First-principles data

orthorhombic Ge2N2O in No. 36 by PET-OMat-S+D3(BJ) (machine-learned potential) → volume 13.8 Å³ per atom; vs measured: volume = 13.68 Å³/atom (diffraction)
tetragonal OsIrGe in No. 129 by PBEsol → ρ_calc 16.62 g/cc, average nearest-neighbor distance ⟨dNN⟩ 2.507 Å, lattice parameter a 3.864 Å, c 6.087 Å, average nearest-neighbor distance at the 12-coordinate Os site 2.682 Å
monoclinic LiFeBiNbO6 in No. 6 by CHGNet 0.3.0 (machine-learned potential) → Hill shear modulus 25.59 GPa, VRH Young's modulus 64.66 GPa, Poisson's ratio νH in the Hill approximation 0.263, longitudinal sound velocity vl (polycrystalline) 3.874 km/s, polycrystalline shear wave velocity 2.196 km/s, Debye temperature (elastic) 298.7 K
hexagonal TiWN2 in No. 187, ε_biax = -1% in the (0001) plane by PBE (remark: doubtful: the average over energy may be far from the value at the Fermi level itself, and can even change the other way) → electronic DOS in a window of about ±0.2 eV centered on the Fermi energy 0.379 states/eV per atom
MoW3Se6Te2, 2D form, +2% in-plane uniaxial strain perpendicular to the shortest lattice vector by PBEsol → in-plane transverse strain -0.324 %
orthorhombic PdSi in No. 59 by PET-OMAD-S (machine-learned potential) → volume 13.9 Å³ per atom; vs measured: PdSi (Pnma): volume = 14.51 Å³/atom (diffraction)
GaAl3N4 in P-43m, +5.4% shear strain between [001] and [110] by CHGNet 0.3.0 (machine-learned potential) → lowest zone-center optical phonon frequency (negative if imaginary) 205.2 1/cm
In6TeS2Se3, sheet, +2.4% biaxial strain in its plane by LDA → electron affinity 5.01 eV
Ga2AlPSb2 in P3m1, +1.5% biaxial strain in the (0001) plane by r2SCAN → perpendicular strain ε⊥ along the (0001) normal -0.687 %
tetragonal Fe2PdAs in No. 82 by PBE → maximum local spin moment 2.620 μ_B
tetragonal LiMg6MnO8 in No. 123, ε_biax = +1% in the (100) plane by PBEsol (remark: doubtful: the average over energy may be far from the value at the Fermi level itself, and can even change the other way) → DOS spin polarization near EF 51.48 %
CaYGaO4 in I4mm by PBE0@PBE → calculated Eg (direct) 6.572 eV